{"compound": "ZrPt6Ag intermetallic", "space_group": "P4/mmm, No. 123", "system": "+1.2% (001) biaxial strain", "method": "PET-OMat-S (machine-learned potential)", "energy relative to the unstrained cell [meV/atom]": 2.939, "mean in-plane stress, positive in tension [GPa]": 2.346}
{"compound": "BaNb2O6 (barium metaniobate)", "space_group": "Pmma, No. 51", "system": "-1.6% (010) biaxial strain", "experiment": "unstrained BaNb2O6 (C2221): band gap = 3.84 eV (powder, diffuse reflectance)", "method": "HSE06 hybrid DFT", "calculated smallest direct gap [eV]": 3.828}
{"compound": "Pt3PdNi4", "space_group": "P4mm", "method": "DFT-LDA", "volume [Å³ per atom]": 12.4}
{"compound": "Au2NiSn intermetallic", "space_group": "R3m, No. 160", "method": "SevenNet-0 (machine-learned potential)", "lowest optical phonon at the zone centre (negative if imaginary) [cm⁻¹]": 65.24}
{"compound": "MoAs (molybdenum monoarsenide)", "space_group": "P6_3/mmc, No. 194", "method": "HSE06 hybrid DFT", "calculated band gap [eV]": 0.00}
{"compound": "strontium ruthenium zinc oxide (Sr2RuZnO6)", "space_group": "I4/m, No. 87", "method": "DFT (PBEsol)", "net moment [μB per atom]": 0.20}
{"compound": "Pb4SSeTe2", "space_group": "Imm2", "method": "HSE06 hybrid DFT", "calculated band gap [eV]": 0.75}
{"compound": "tantalum tin telluride (TaSn3Te8)", "space_group": "P-3m1, No. 164", "method": "OFR2", "calculated band gap [eV]": 0.00}
{"compound": "delafossite PdCoO2", "space_group": "R-3m", "system": "+3.6% shear strain between [1-100] and [0001]", "method": "MACE-MPA-0 (machine-learned potential)", "energy relative to the unstrained cell [meV/atom]": 0.784, "shear stress [GPa]": 0.644}
{"compound": "lanthanum nitride (La2N3)", "space_group": "P-3m1, No. 164", "method": "OFR2", "density of states within about 0.2 eV of the Fermi level [states/eV per atom]": 1.387}
{"compound": "Zn3Mg2S2Se3", "space_group": "Imm2, No. 44", "system": "+1% (010) biaxial strain", "method": "HSE06 hybrid DFT", "volume [Å³ per atom]": 23.3}
{"compound": "PbSnO3 (lead metastannate)", "space_group": "C2/m, No. 12", "system": "-0.75% (001) biaxial strain", "experiment": "unstrained PbSnO3 (Fd-3m): band gap = 2.8 eV (powder, UV-vis diffuse reflectance)", "method": "revPBE0", "calculated band gap [eV]": 3.77}
{"compound": "ZrNb5Ir2 intermetallic", "space_group": "P-4m2, No. 115", "method": "DFT (PBEsol)", "volume [Å³ per atom]": 17.0}
{"compound": "IrNi2AgO6", "space_group": "R3", "method": "SevenNet-0 (machine-learned potential)", "volume [Å³ per atom]": 11.3}
{"compound": "ZnS (zinc monosulfide)", "space_group": "P3m1, No. 156", "system": "-1.6% (11-20) biaxial strain", "experiment": "unstrained ZnS (phase not stated): electron mass = 0.28 m_e (at Γ)", "method": "r2SCAN meta-GGA", "mean electron mass [electron masses]": 0.20}
{"compound": "C18H22Al2O4Se2", "space_group": "P-1, No. 2", "system": "external pressure of 2 GPa", "method": "DD-r2SCANH", "calculated smallest direct gap [eV]": 6.205}